tetragonal ordered In0.5Al0.5P (space group P-4m2), -0.8% biaxial strain in the (001) plane by GFN1-xTB (tight binding) (remark: without LO-TO splitting) -> highest phonon wavenumber at q = 0 (without LO–TO splitting) 374 cm^-1
monoclinic Pd3PtGe2Si2 (space group Pm), +1% uniaxial strain along [100] by SevenNet-0 (machine-learned potential) -> average volume per atom 15.9 Å3/atom
LaCo2NiIn6 (space group Pmmn) by DFT-PBE -> formation enthalpy -0.20 eV/atom
BaSrTiSnO6 (space group Pmmm), -1.2% biaxial strain in the (100) plane by rigid-ion Morse (force field) -> ΔE vs. the undeformed cell 3.427 meV/atom, ⟨σ∥⟩ (tension positive) -3.588 GPa
marcasite CrSb2 by DFT (LDA) -> magnetic moment per atom 0.67 μ_B/atom [measured: CrSb2 (I4/mcm): saturation moment per atom 0.4 μB (saturation moment)]
tetragonal ScBa2NbO6 (space group P4/mmm) by HSE03 -> computed direct gap Eg,dir 1.740 eV
monoclinic LiPS3 (space group C2/m), +2% uniaxial strain along [010] by DFT-PBE -> longest P bond length in the first coordination shell 2.158 Å, mean transverse strain ε_trans -0.559 %
tetragonal Ag4BN2Cl (space group P4/mmm) by DFT (r2SCAN) -> computed direct gap Eg,dir 0.534 eV
monoclinic Co6PdNi (space group Pm) by LAK -> magnetic moment per atom 1.55 μ_B/atom
wurtzite InSb (space group P63mc) by PET-OMAD-S (machine-learned potential) -> frequency of the lowest Γ-point optical mode (negative values denote imaginary frequencies) 32.91 cm^-1
tetragonal HfZr2NbO8 (space group P-4m2), +0.75% biaxial strain in the (001) plane by DFT-PBE -> ΔE vs. the undeformed cell 1.970 meV/atom, ⟨σ∥⟩ (tension positive) 4.021 GPa
monoclinic H2NiSeO5 (space group C2/c) by DFT-PBE (remark: doubtful) -> hole effective mass (harmonic mean over directions) 5.099 m_e
rhombohedral BiIn2GaO6 (space group R3) by MACE-MPA-0+D3(BJ) (machine-learned potential) -> formation enthalpy -1.75 eV/atom
monoclinic SbVSe2Te2 (space group P2/m) by DFT-PBEsol -> a 6.020 Å, unit-cell edge length b 3.644 Å, c 7.012 Å, ρ_calc 6.325 g/cm3, avg. NN distance rNN 2.594 Å, lattice angle β of the conventional cell 90.83 degrees
hexagonal ordered Si0.5Ge0.5 (space group P63/mmc) by optB88-vdW -> average volume per atom 19.3 Å3/atom
tetragonal SrNi2As2 (space group P4/nmm) by DFT-PBE -> formation enthalpy -0.63 eV/atom